When SrMg (Pm-3m, cubic) (at 4 GPa) is calculated with GGA-PBEsol (remark: without LO-TO splitting), the highest optical phonon frequency at Γ is 207 cm^-1.
We ran PET-OMAD-S (machine-learned potential) on CdZn2O3 (P63mc, hexagonal) (+1.6% [0001] uniaxial strain) (remark: without LO-TO splitting) and found that its highest optical phonon frequency at Γ is 566 cm^-1.
When YbSi (Cmcm, orthorhombic) (-0.8% [100] uniaxial strain) is calculated with GGA-PBEsol (remark: without LO-TO splitting), the highest optical phonon frequency at Γ is 394 cm^-1.
Experiment gives unstrained Si (Fd-3m) a highest zone-centre phonon of 521 cm⁻¹ (at room temperature, by Raman spectroscopy). We ran SevenNet-0 (machine-learned potential) on R8 silicon (R-3, rhombohedral) (-1% biaxial strain parallel to (0001)) (remark: without LO-TO splitting) and found that its highest optical phonon frequency at Γ is 342 cm^-1.
We ran SevenNet-0 (machine-learned potential) on Al4P3As (R-3m) (remark: without LO-TO splitting) and found that its highest optical phonon frequency at Γ is 352 cm^-1.
We ran SevenNet-l3i5 (machine-learned potential) on CsKSnF6 (P3m1) (remark: without LO-TO splitting) and found that its highest optical phonon frequency at Γ is 520 cm^-1.
When Sc2Ge2Te5 (P-3m1, trigonal) (-1% biaxial strain parallel to (0001)) is calculated with LDA (remark: without LO-TO splitting), the highest optical phonon frequency at Γ is 254 cm^-1.
Experimentally, unstrained ZrTiO4 (alloy, Pbcn) has a highest zone-centre phonon of 799 cm⁻¹ (Raman spectroscopy). We ran GGA-PBEsol on ZrTiO4 (I-4m2) (+1% biaxial strain in the (001) plane) (remark: without LO-TO splitting) and found that its highest optical phonon frequency at Γ is 638 cm^-1.
When In3GaSe3S (P3m1) (+2.4% biaxial strain in the (0001) plane) is calculated with PBE+D3(BJ) (remark: without LO-TO splitting), the highest optical phonon frequency at Γ is 259 cm^-1.
We ran GGA-PBEsol on hcp Al (P63/mmc) (-2.4% biaxial strain in the (0001) plane) (remark: without LO-TO splitting) and found that its highest optical phonon frequency at Γ is 309 cm^-1.
We ran optB88-vdW on rock-salt LaAs (Fm-3m) (+1.5% uniaxial strain along [110], other dimensions held) (remark: without LO-TO splitting) and found that its highest optical phonon frequency at Γ is 132 cm^-1.
We ran GGA-PBEsol on CaPt2Cd (Fm-3m, cubic) (remark: without LO-TO splitting) and found that its highest optical phonon frequency at Γ is 236 cm^-1.